Computed values

| crystal | space group | case | experiment | method | calculated bandgap [eV] |
|---|---|---|---|---|---|
| SnSi2Ge3 | Cc | -1.5% (001) biaxial strain | - | HSE06@PBE | 0.89 |
| SnSiO4 | Cmmm | - | - | GLLB-SC | 4.49 |
| GeBiSbSe4 | - | isolated sheet | - | PBEsol | 0.59 |
| PtCo3GeSi3 | Pm | -1.2% biaxial strain in the (001) plane | - | vdW-DF-cx | 0.00 |
| AlBN2 | P-3m1 | - | - | PBE0@PBE | 4.27 |
| magnesium zinc oxide (Mg3ZnO4) | P4/mmm | - | - | PBE | 2.45 |
| intermetallic PdPtNi2 | Cmmm | with the lattice vectors of FePtNi2 | - | LDA (VWN) | 0.00 |
| manganese zinc telluride (MnZnTe2) | P-4m2 | +1.5% biaxial (001) strain at constant perpendicular cell length | unstrained MnZnTe2 (alloy, F-43m): optical gap 2.0 eV (UV-vis-NIR absorption edge) | PBEsol | 1.13 |
| tantalum vanadium oxide (Ta3VO10) | P4mm | - | - | TPSS | 0.29 |
| zirconium titanate (ZrTiO4) | I-4m2 | +1% (001) biaxial strain | unstrained ZrTiO4 (alloy, Pbcn): band gap 3.65 eV (diffuse reflectance at room temperature) | GW (G0W0@PBE) | 3.63 |
| hafnium titanium boride (HfTiB2) | Pmn21 | - | - | PBE | 0.00 |
| Ge5SiN8 | I-4 | +1% (001) biaxial strain | - | r2SCAN | 2.65 |
| silicon (Si) | - | - | band gap 1.12 eV (diamond structure) | GW (G0W0@PBE) | 1.18 |
| rutile MgF2 | P42/mnm | +1% biaxial strain in the (001) plane | unstrained MgF2 (P42/mnm): band gap 12.0 eV | GW (G0W0@PBE) | 11.06 |
| β-Ge3N4 | P63/m | - | - | PBEsol0 | 4.22 |
| Mo2NbGe6 | C222 | - | - | PBE | 0.00 |